Sc$_3$Mg$_3$Pd$_2$ (No. 189); r2SCAN; volume 20.6 Å³ per atom
Fe$_5$Ge$_2$ (No. 166); r2SCAN; volume 12.3 Å³ per atom
Mg$_{17}$AgAl$_{11}$ (No. 8); r2SCAN; volume 19.6 Å³ per atom
Sn$_5$Te$_6$ (No. 166); r2SCAN+rVV10; volume 31.8 Å³ per atom
Bi$_3$Se$_2$ (No. 166); r2SCAN+rVV10; volume 30.0 Å³ per atom
Na$_3$CuO$_2$ (No. 136); r2SCAN; volume 16.7 Å³ per atom
LaSiTe$_3$ (No. 14); r2SCAN+rVV10; volume 32.1 Å³ per atom
Li$_{24}$Nb$_7$PO$_{32}$ (No. 160); HSE06; volume 9.1 Å³ per atom
Rb$_2$GeS$_3$ (No. 12); r2SCAN; volume 31.1 Å³ per atom [lab value: volume = 30.40 Å³/atom (296 K, diffraction)]
In3VO6 (R-3); HSE06; volume 12.3 Å³ per atom
Sr (Pm-3m), no spin; r2SCAN; volume 58.2 Å³ per atom [lab value: Sr (Fm-3m): volume = 56.32 Å³/atom (diffraction)]
Na$_2$Ir$_2$O$_7$ (No. 74); r2SCAN; volume 12.1 Å³ per atom
BaLa$_2$MgO$_5$ (No. 140); r2SCAN+rVV10; volume 15.3 Å³ per atom
Nb$_3$Mo$_2$O$_{12}$ (No. 60); r2SCAN; volume 17.7 Å³ per atom
K2Nb3Se6 (Amm2); r2SCAN+rVV10; volume 24.2 Å³ per atom
Y3Pd5 (P-62m); r2SCAN; volume 20.1 Å³ per atom